Calculated properties

| Crystal | Symmetry | System | Method | Remark | Result | experiment |
|---|---|---|---|---|---|---|
| Sn5Te6 | C2/m | P on the Te site (site 1 of 3), 1-in-18 replacement | HSE06 | - | density of states within about 0.4 eV of the Fermi level 0.457 states/eV per atom | - |
| Ag5CuSn2 | Fmm2 | - | PBEsol | - | density of states within about 0.4 eV of the Fermi level 0.270 states/eV per atom | - |
| MoCr4Pt | F-43m | neutral H at an interstitial site, 24-atom host supercell | MS1 | - | density of states within about 0.4 eV of the Fermi level 0.843 states/eV per atom | - |
| LaPtAs | P-6m2 | Hf on the La site, 1-in-12 replacement | vdW-DF-C09 | - | density of states within about 0.4 eV of the Fermi level 0.405 states/eV per atom | - |
| WMo2Al8 | C2/m | - | WC | - | density of states within about 0.4 eV of the Fermi level 0.196 states/eV per atom | - |
| Ir3PtGe4 | Pm | neutral interstitial Ge, 32-atom host supercell | PBEsol | - | density of states within about 0.4 eV of the Fermi level 0.207 states/eV per atom | - |
| Ru3Co3Ni2Al4 | P2/m | Pd on the Co site (8-fold site), with 16.7% palladium | LDA | - | density of states within about 0.4 eV of the Fermi level 1.026 states/eV per atom; spin polarisation near the Fermi level -4.00 %; largest spin moment on one atom 0.399 μB | - |
| manganese mononitride (MnN) | I4/mmm | - | v2-sregTM | - | density of states within about 0.4 eV of the Fermi level 0.422 states/eV per atom; largest spin moment on one atom 3.119 μB | MnN (θ, tetragonally distorted rocksalt, I4/mmm): ordered moment = 3.3 μB (for Mn, 298 K, neutron powder diffraction) |
| Ba2YFe3O8 | P4/mmm | - | optB86b-vdW | not the ground state | density of states within about 0.4 eV of the Fermi level 0.452 states/eV per atom; spin polarisation near the Fermi level -43.04 %; largest spin moment on one atom 3.553 μB | ordered moment = 3.49 μB (for Fe, 295 K, neutron powder diffraction) |
| Ba2Zn3In4Sn | P-4m2 | Sr on the Ba site, with 25% strontium | r2SCAN | doubtful: the k-mesh, or the interpolation on it, may be too coarse | density of states within about 0.4 eV of the Fermi level 0.330 states/eV per atom | - |
| FeAl6 | Cmcm | Zn on the Al site (site 2 of 3), 1-in-24 replacement | HSE06 | - | density of states within about 0.4 eV of the Fermi level 0.236 states/eV per atom | - |
| Fe3Co4Ge2 | P-3m1 | Ga on the Ge site, 1-in-8 replacement | r2SCAN+rVV10 | - | density of states within about 0.4 eV of the Fermi level 0.379 states/eV per atom; spin polarisation near the Fermi level -19.01 %; net spin moment of the cell 58.6 μB; largest spin moment on one atom 3.087 μB | - |
| Sc2CuSe4 | I41/amd | - | PBEsol | - | density of states within about 0.4 eV of the Fermi level 0.461 states/eV per atom | - |
| Ta3W4N7 | P-6m2 | C on the N site (site 4 of 4), with 14.3% carbon | rev-vdW-DF2 | - | density of states within about 0.4 eV of the Fermi level 0.334 states/eV per atom | - |
| RuCoCu2Al6 | P3m1 | - | OFR2 | - | density of states within about 0.4 eV of the Fermi level 0.393 states/eV per atom | - |
| SrCaRu2O6 | Amm2 | Cl substituting for O (site 2 of 4), 1 in 18 | HSE12s | - | density of states within about 0.4 eV of the Fermi level 0.236 states/eV per atom | - |
| HfZr5N5 | P-1 | - | TM | - | density of states within about 0.4 eV of the Fermi level 0.383 states/eV per atom | - |
| Zr3Pt4Si4 | Immm | - | PBEsol | - | density of states within about 0.4 eV of the Fermi level 0.342 states/eV per atom; shear modulus (Hill average) 97.30 GPa; Young's modulus (Hill average) 251.5 GPa; Poisson's ratio (Hill average) 0.292; longitudinal speed of sound in a polycrystal 5.487 km/s; transverse speed of sound in a polycrystal 2.973 km/s | - |
| Rh5InAl4 | P4/mmm | - | rev-vdW-DF2 | - | density of states within about 0.4 eV of the Fermi level 0.263 states/eV per atom | - |
| Nb6MnRh | Pm-3 | Ir on the Rh site, 1-in-4 replacement | HSE06 | - | density of states within about 0.4 eV of the Fermi level 0.577 states/eV per atom | - |
| PdTl2F5 | P4/mmm | - | MS2 | doubtful: the k-mesh, or the interpolation on it, may be too coarse | density of states within about 0.4 eV of the Fermi level 0.096 states/eV per atom | - |
| Ni3AuIn2 | P-6m2 | neutral In-on-Ni antisite, 36-atom cell | r2SCAN | - | density of states within about 0.4 eV of the Fermi level 0.547 states/eV per atom | - |
| palladium ditelluride (PdTe2) | P-3m1 | - | LDA | - | density of states within about 0.4 eV of the Fermi level 0.468 states/eV per atom | - |
| Ca4Au3Zn | Pmm2 | - | OFR2 | - | density of states within about 0.4 eV of the Fermi level 0.584 states/eV per atom | - |
| Mg5Pd | P31m | - | HSE06 | - | density of states within about 0.4 eV of the Fermi level 0.329 states/eV per atom | - |
| Mg2YPd4Zn | R-3m | neutral antisite Y on the Mg sublattice, 32-atom host supercell | r2SCAN | - | density of states within about 0.4 eV of the Fermi level 0.406 states/eV per atom | - |
| Hf4MoGe3 | C2/c | Si substituting for Ge (next to 2 Ge and 8 Hf), 1 in 12 | r2SCAN+SOC | - | density of states within about 0.4 eV of the Fermi level 0.498 states/eV per atom | - |
| Ge8SiC | Imm2 | neutral vacancy on the Ge sublattice (site 7 of 8), 50-atom host supercell | r2SCAN | - | density of states within about 0.4 eV of the Fermi level 0.095 states/eV per atom | - |
| FeCo2NiSe6 | R3 | neutral vacancy on the Se sublattice (site 2 of 2), 30-atom host supercell | r2SCAN | - | density of states within about 0.4 eV of the Fermi level 0.515 states/eV per atom; spin polarisation near the Fermi level 7.84 %; net spin moment of the cell 10.63 μB; largest spin moment on one atom 2.783 μB | - |
| Pt12AgZn3 | P4/mmm | neutral vacancy on the Pt sublattice (site 5 of 5), 32-atom host supercell | PBEsol | - | density of states within about 0.4 eV of the Fermi level 0.774 states/eV per atom | - |
| Sc4InC2S | P-6m2 | neutral N at an interstitial site, 32-atom host supercell | MS-PBEl | - | density of states within about 0.4 eV of the Fermi level 0.286 states/eV per atom | - |
| FeRh4Co | Pmmm | neutral antisite Fe on the Rh sublattice (next to 4 Fe and 8 Rh), 48-atom host supercell | PBEsol | doubtful: the cell isn't fully relaxed | density of states within about 0.4 eV of the Fermi level 1.343 states/eV per atom; spin polarisation near the Fermi level -1.24 %; net spin moment of the cell 17.02 μB; largest spin moment on one atom 2.559 μB | - |